Calculated properties

CsRu2Se3 (space group Cmcm)
functional: r2SCANh
volume: 27.9 Å³ per atom

Li2Mg5Ni3O10 (space group P-1)
functional: r2SCAN
volume: 8.9 Å³ per atom

SrCdSe2 (space group R-3m)
functional: r2SCANh
volume: 26.6 Å³ per atom

K3TiS4 (space group P-421c)
functional: r2SCAN+rVV10
volume: 28.4 Å³ per atom

EuRh2P2 (space group I4/mmm)
functional: r2SCAN
volume: 17.6 Å³ per atom

Ni3SiH (space group Pm-3m)
functional: r2SCAN
volume: 8.8 Å³ per atom

Mn2VF6 (space group C2/m)
functional: r2SCAN
volume: 12.8 Å³ per atom

Na2AuSb (space group Cmcm)
functional: r2SCAN+rVV10
volume: 25.1 Å³ per atom
experimental value: volume = 25.62 Å³/atom (diffraction)

In2ZrI6 (space group I4/m)
functional: optB86b-vdW
volume: 38.6 Å³ per atom

SrLa3Co3C3 (space group Pmmm)
functional: r2SCAN
volume: 21.3 Å³ per atom

K3Na2Th2F13 (space group Amm2)
functional: r2SCAN
volume: 15.3 Å³ per atom

MgCuAs (space group P4mm)
functional: r2SCAN
volume: 17.3 Å³ per atom
experimental value: MgCuAs (P4/nmm): volume = 16.31 Å³/atom (diffraction)

LuAcBe2Si2 (space group P63/mmc)
functional: r2SCAN
volume: 19.1 Å³ per atom

Cs2RhH5 (space group Fmm2)
functional: r2SCAN
volume: 22.4 Å³ per atom

PtZnAl3 (space group P3m1)
functional: PBE
volume: 16.6 Å³ per atom

Na3Pu2F12 (space group P1)
functional: r2SCAN
volume: 13.0 Å³ per atom

HgTlSi5As3 (space group P3m1)
functional: r2SCAN+rVV10
volume: 25.1 Å³ per atom

NaTa(BO3)2 (space group R-3)
functional: r2SCAN
volume: 10.9 Å³ per atom

Li4GeO3(O2) (space group C2/m)
functional: r2SCAN
volume: 8.1 Å³ per atom

NaBiTc2O6 (space group R3)
functional: HSE06
volume: 11.9 Å³ per atom

RuTe2 (ruthenium ditelluride) (space group Pa-3)
functional: r2SCAN+rVV10
volume: 22.0 Å³ per atom
experimental value: volume = 21.75 Å³/atom (diffraction)

Li2ZnB2O5 (space group P21)
functional: HSE06
volume: 8.0 Å³ per atom

GeAsS (space group P3m1)
functional: r2SCAN+D4
volume: 22.4 Å³ per atom

CoTaTe2 (space group P21/c)
functional: r2SCAN
volume: 24.0 Å³ per atom
experimental value: volume = 22.21 Å³/atom (298 K, diffraction)